First-principles data

Crystal, Symmetry, Case, Theory, Volume [Å³/atom], measured
Ba₈EuB₆N₁₂, #221, -, PBE+U, 19, -
B2NP, P-6m2, at 2 GPa, r2SCAN+D3(BJ), 12, -
Mo₂Pt₂Cu, #107, -, RPBE, 15, -
CaSrHf2O6, P4/mmm, at 3 GPa, TPSS, 14, -
HfZrTi2O8, C222, -2% uniaxial strain along [010], PET-OMat-S (machine-learned potential), 13, -
ordered LiTa₀.₅Nb₀.₅O₃, #146, -, DFT (LDA), 10, -
Pt, Fm-3m, -, GFN1-xTB (tight binding), 17, volume = 15.08 Å³/atom (diffraction)
cubic yttria, -, -, DFT-PBEsol, 15, volume = 14.87 Å³/atom (diffraction)